BEEF-vdW gives SnPb5C4Ge2 (space group P1, #1) an average DOS within approximately ±0.4 eV of the Fermi level of 0.218 states/eV per atom and an excess enthalpy over a mechanical mixture of Imm2 Pb3C2Ge and Imm2 Sn3C2Ge of 2.110 meV per atom.
r2SCANh predicts that In4As2NP (space group Cm, #8) (at a pressure of 0.5 GPa) has a computed Eg (direct) of 0.196 eV.
DFT (PBEsol) predicts that Co5PtNi2 (space group I4/mmm) has a B0 of 239 GPa.
DFT (r2SCAN) predicts that SnSi11 (space group P3m1, #156) (lattice parameters set to GeSi11 values) has a mean distance to the closest neighbouring atom of 2.346 Å and an average of the 4 shortest interatomic distances from the Sn site of 2.487 Å.
DFT (r2SCAN) predicts that Zn4SeS2Te (space group Cm) (+1.2% uniaxial strain along [100]) has a lowest Γ-point phonon frequency excluding acoustic modes (imaginary reported as negative) of 53.19 cm^-1.
BEEF-vdW gives Fe2IrZn (space group P4/mmm, #123) an average DOS within approximately ±0.2 eV of the Fermi level of 0.603 states/eV per atom, an average vF of 4.164 10⁵ m/s, a spin polarization near EF of -27.92 % and a maximum spin magnetic moment on a single atom of 2.793 Bohr magnetons.
DFT (PBEsol) predicts that SnAu2Sb (space group Pm) has an average DOS within approximately ±0.2 eV of the Fermi level of 0.419 states/eV per atom and an average vF of 10.04 10⁵ m/s.
r2SCAN+D3(BJ)-ATM predicts that MgZnCuInS4 (space group I-4) has a computed band gap Eg of 1.44 eV.
DFT (r2SCAN) gives BaLu3 (space group P4/mmm, #123) (lattice parameters set to BaLa3 values) an in-plane ρ0 × λ (⊥ c) of 14.46 10⁻¹⁶ Ω m² and a c-axis resistivity–mean free path product of 32.38 10⁻¹⁶ Ω m².
optB86b-vdW predicts that ordered Cd0.25Zn0.75O (space group P-4m2, #115) (uniaxially strained by +1% along [001]) has a computed Eg (direct) of 0.239 eV. Experimentally, Cd0.25Zn0.75O (alloy, P63mc) has a band gap of 2.46 eV (film, near-band-edge luminescence).
HSE12s predicts that TiVGe (space group I4/mmm, #139) has a computed band gap Eg of 0.00 eV.
MS0 predicts that PdIn2 (space group I4/mcm, #140) (+0.8% equibiaxial strain in (100)) has an average DOS within approximately ±0.2 eV of the Fermi level of 0.360 states/eV per atom.